HSE06+BSE predicts that PbH3F2NOS in P-1 (at 0.5 GPa) has a binding energy Eb of the lowest-energy direct exciton of 1.625 eV, an energy of the first bright exciton of 4.101 eV and a refractive index at λ = 589 nm from the Bethe–Salpeter equation of 1.826.
HSEsol gives tetragonal Nb5Ge3 (under 15 GPa pressure) a computed energy gap of 0.00 eV. In the lab, Nb5Ge3 (I4/mcm) at ambient pressure shows a band gap of 0 eV (a metal, no gap).
TASK gives a nanosheet of BiInSnTe4 (remark: doubtful) a conduction band minimum below the vacuum level of 4.59 eV.
PBEsol gives tetragonal Sc2Na2As2O in I4/mmm, tetragonal (uniaxial [001] strain of +1.2%) a density of electronic states g(E) within roughly 0.2 eV on either side of the Fermi level of 0.102 states/eV per atom, a strain energy per atom of 0.539 meV/atom and a σ (uniaxial, tension positive) of 0.847 GPa.
optPBE-vdW predicts that Y6IrO12 in R-3 (+1.5% uniaxial strain along [0001]) has a computed energy gap of 0.48 eV.
PBEsol predicts that orthorhombic NiFe7 in Pmmm, orthorhombic (-2.25% (001) biaxial strain) has a net spin moment of 2.07 Bohr magnetons per atom.
rVV10+U predicts that cubic URb2Br6 in Fm-3m, cubic (remark: doubtful) has a density of electronic states g(E) within roughly 0.2 eV on either side of the Fermi level of 0.917 states/eV per atom and a DOS spin polarization near EF of 100 %.
PET-OMat-S (machine-learned potential) gives Au2Ni2SnBi in Cmcm a B0 of 94 GPa.
PBEsol gives tetragonal Al2PdFe in P4/mmm, tetragonal a ΔHf of -0.67 eV per atom.
PBEsol+D3(BJ) gives HP3-silicon disulfide a mean atomic volume of 20.2 Å³/atom. Experimentally, it has a volume of 21.34 Å³/atom (diffraction).
PBEsol predicts that trigonal RbGeBiI6 in P312, trigonal has a lowest Γ-point phonon frequency excluding acoustic modes (imaginary reported as negative) of 12.43 cm⁻¹, a mean electronic dielectric constant ε∞ of 4.962 and a static refractive index n(0) averaged over directions of 2.228.
PBEsol predicts that naquite (iron monosilicide) (-4.5% (110) biaxial strain) has a mean atomic volume of 10.1 Å³/atom.